DFT results

Mn2MgLiTe4 in #121 by PBE => ΔH_f -0.4 eV/atom
AlAu2Lu in #225 by r2SCAN => ΔH_f -0.7 eV/atom
LuYBi2 in R-3m by r²SCAN+rVV10 => ΔH_f -1.0 eV/atom
fcc Au by r2SCAN => ΔH_f 0.0 eV/atom
orthorhombic SnSe in #62 by r2SCAN => ΔH_f -0.4 eV/atom [experiment: formation enthalpy = -83.27 kJ/mol, or -0.4315 eV/atom (298 K, Knudsen effusion mass spectrometry)]
NiBaBN in #129 by PBE => ΔH_f -0.6 eV/atom
In3Ni2Li3O8 in #22 by r²SCAN+U => ΔH_f -1.8 eV/atom
Ni3Mg2O8 in #166, spin polarisation off by r²SCAN+U => ΔH_f -1.5 eV/atom
WMg2Te2Cl4 in #160 by r2SCAN => ΔH_f -1.5 eV/atom
Fe3CoO6 in #148 by r2SCAN => ΔH_f -1.6 eV/atom
Ni2Si in #62 by PBE => ΔH_f -0.5 eV/atom [experiment: formation enthalpy = -34.1 kcal/mol (orthorhombic, 298 K)]
Ta2CaO5Cl2 in #139 by r²SCAN+rVV10 => ΔH_f -2.9 eV/atom
CrSbF8 in #15 by r²SCAN+U => ΔH_f -2.6 eV/atom
FeMnO3 in #8 by r2SCAN => ΔH_f -1.8 eV/atom
Co2KF6 in #74 by r²SCAN+U => ΔH_f -2.4 eV/atom
Ni6SiSe4 in I4/mmm by r²SCAN+rVV10 => ΔH_f -0.3 eV/atom